Calculated properties

Compound & Space group & Case & measured & Functional & Remark & Result \\
\hline
rhombohedral GeC & R3m & - & - & PBEsol & - & calculated smallest valence-to-conduction band gap at the same k-point 3.138 eV \\
CaO & - & (111) biaxial strain, ε = -3% & unstrained CaO (NaCl structure, Fm-3m): smallest direct gap 6.88 eV (2 K, at X) & HSE06 & - & calculated smallest valence-to-conduction band gap at the same k-point 5.568 eV \\
orthorhombic TiSe$_{3}$ & Cmcm & with the lattice vectors of TiS$_{3}$ & - & HSE06+D3(BJ) & - & calculated band gap 0.00 eV \\
monoclinic K$_{2}$CdThTe$_{2}$S$_{2}$ & P2/m & - & - & r2SCAN+D4 & - & E$_{form}$ -1.44 eV per atom \\
cubic CuAu$_{3}$I$_{4}$ & P$\bar{4}$3m & - & - & PBEsol & - & bulk modulus 47 GPa \\
orthorhombic Ru$_{3}$Pd$_{3}$Ge$_{2}$Si & Amm2 & - & - & WC & doubtful: it includes the strain energy of another functional's geometry & E$_{form}$ -0.28 eV per atom \\
rhombohedral Al$_{4}$PAs$_{2}$Sb & R3m & +3% uniaxial deformation along [0001] & - & LDA & - & calculated smallest valence-to-conduction band gap at the same k-point 0.649 eV \\
orthorhombic Sr$_{2}$SnO$_{4}$ & Cmce & under 5 GPa pressure & Sr2SnO4 (Cmce) at ambient pressure: optical gap 4.6 eV (roughly, at an unstated temperature, by optical absorption) & PBEsol & - & calculated band gap 3.31 eV \\
tetragonal NiZn$_{3}$ & I4/mmm & with the lattice vectors of NiAu$_{3}$ & - & r2SCAN & - & bulk resistivity × MFP, directional mean 9.075 10⁻¹⁶ Ω m²; resistivity–mean free path product in the basal plane 8.783 10⁻¹⁶ Ω m²; ρ$_{0λ}$ along c 9.722 10⁻¹⁶ Ω m² \\
orthorhombic ScY$_{2}$N$_{3}$ & Immm & - & - & r2SCAN & doubtful & electron effective mass m* 0.22 mₑ \\
monoclinic Pb$_{2}$Cd$_{2}$S$_{3}$Te & Cm & +0.8% uniaxial deformation along [010] & - & HSE06 & - & calculated band gap 1.27 eV \\
hexagonal LiHfNO & P$\bar{6}$m2 & - & - & WC & - & electron effective mass m* 0.58 mₑ \\
tetragonal Ba$_{2}$VO$_{4}$ & I4/mmm & - & - & HSE03 & without LO-TO splitting & highest Γ-point phonon frequency 585 cm⁻¹ \\
GeSiC2 & P-4m2 & +3% biaxial strain in the (001) plane & - & mBEEF & - & elastic strain energy 27.86 meV per atom; average in-plane stress (tensile positive) 12.04 GPa \\
Br2I4Rb2Th & C2/m, monoclinic & - & - & r2SCAN+D3(BJ)-ATM+SOC & - & E$_{form}$ -1.96 eV per atom \\
rhombohedral VAlO$_{2}$ & R$\bar{3}$m & - & - & r2SCAN & doubtful: the cells may be in different spin or electronic states, so their differences needn't come from the stated change & atomic volume 10.4 Å^3/atom \\